Simulation summary

HSE06 predicts that B13As3 (P1) has a theoretical smallest direct gap of 2.32 eV.
r²SCAN+U predicts that Fe₂Zn₁₁O₁₄ (R3m) has a theoretical smallest direct gap of 1.48 eV.
HSE06 gives lithium beryllium silicate (Li₂BeSiO₄) (I-4) a theoretical smallest direct gap of 8.53 eV.
r²SCAN+rVV10 gives Zr₂O₉N₂ (C2/m) a theoretical smallest direct gap of 3.88 eV.
HSE06 predicts that ferric niobate (FeNbO₄) (C2/m) has a theoretical smallest direct gap of 3.83 eV. In experiments on FeNbO4 (alloy, Pbcn), the band gap is 2.08 eV (photoelectrochemical spectral response).
HSE06 predicts that orthorhombic LaTiO3 (Pnma) has a theoretical smallest direct gap of 2.05 eV, a calculated density of 6.26 g/cc and an E_compound − E_competing phases of -38 meV atom⁻¹. In the lab, it shows a band gap of 0.2 eV (300 K, optical conductivity).
HSE06 gives Ni₅Na₄O₁₀ (P-1) a theoretical smallest direct gap of 2.22 eV, a calculated density of 4.71 g/cc and an E_compound − E_competing phases of 24 meV atom⁻¹.
HSE06 predicts that NaTcO₅As (Pna2₁) has a theoretical smallest direct gap of 2.97 eV.
HSE06 gives VTiK₅OF₁₂ (Cm) a theoretical smallest direct gap of 3.39 eV.
r²SCAN gives MgB50C2 (P-42m) a theoretical smallest direct gap of 1.03 eV.
HSE06 predicts that Nb₂AgBr₂F₁₂ (P-1) has a theoretical smallest direct gap of 1.69 eV.
HSE06 predicts that V₂SiO₄ (Imma) has a theoretical smallest direct gap of 3.08 eV.
r²SCAN gives orthorhombic yttrium nickelate a theoretical smallest direct gap of 0.41 eV.
HSE06 gives Nb₂SnSbO₇F (P2₁) a theoretical smallest direct gap of 3.58 eV and a calculated density of 5.40 g/cc.
r²SCAN predicts that Ti₂Sc₂O₇ (Amm2) has a theoretical smallest direct gap of 3.29 eV.
r²SCAN+U gives VAs₂O₆ (P-31m) a theoretical smallest direct gap of 1.22 eV.
r²SCAN gives Sn₂MgBaSe₆ (P-1) a theoretical smallest direct gap of 1.34 eV.
HSE06 predicts that stannic sulfide (SnS₂) (P6₃/mmc) has a theoretical smallest direct gap of 1.13 eV. In the lab, SnS2 (P-3m1) shows a smallest direct gap of 2.88 eV (optical measurement).
r²SCAN gives GaAuBaSe₃ (Pccn) a theoretical smallest direct gap of 1.19 eV.
r²SCAN predicts that SrAuSnF7 (Pma2) has a theoretical smallest direct gap of 1.22 eV.
HSE06 gives GaAlO3 (R32) a theoretical smallest direct gap of 6.18 eV. Experiment gives GaAlO3 (alloy, R-3c) a band gap of 6.45 eV (film, XPS energy-loss onset).
HSE06 predicts that Rb2UO4 (I4/mmm) has a theoretical smallest direct gap of 4.02 eV, a calculated density of 5.91 g/cc and an E_compound − E_competing phases of -86 meV atom⁻¹.
r²SCAN+rVV10 gives Mg₃YAsP₂ (Pnma) a theoretical smallest direct gap of 0.68 eV.
r²SCAN+U predicts that FeMgO₂ (Fddd) has a theoretical smallest direct gap of 2.51 eV.
HSE06 predicts that BiI₂F (P-3m1) has a theoretical smallest direct gap of 2.34 eV and a bandgap calculated with spin–orbit coupling (SOC) of 0.76 eV.
r²SCAN+rVV10 predicts that YMg2O2(PO4) (C2/c) has a theoretical smallest direct gap of 4.94 eV.
r²SCAN+U predicts that W₂HfO₅ (Cmcm) has a theoretical smallest direct gap of 2.42 eV.
r²SCAN+rVV10 gives ZrYAsS₅ (P2₁) a theoretical smallest direct gap of 1.62 eV.
r²SCAN+rVV10 predicts that HfS2 (P63mc) has a theoretical smallest direct gap of 2.21 eV.
HSE06 predicts that AlCoNa₂O₄ (Pc) has a theoretical smallest direct gap of 3.46 eV.
HSE06 gives caesium acetylide (Cs₂C₂) (P-62m) a theoretical smallest direct gap of 4.16 eV.
HSE06 gives NbNa₄O₅ (P-1) a theoretical smallest direct gap of 2.47 eV.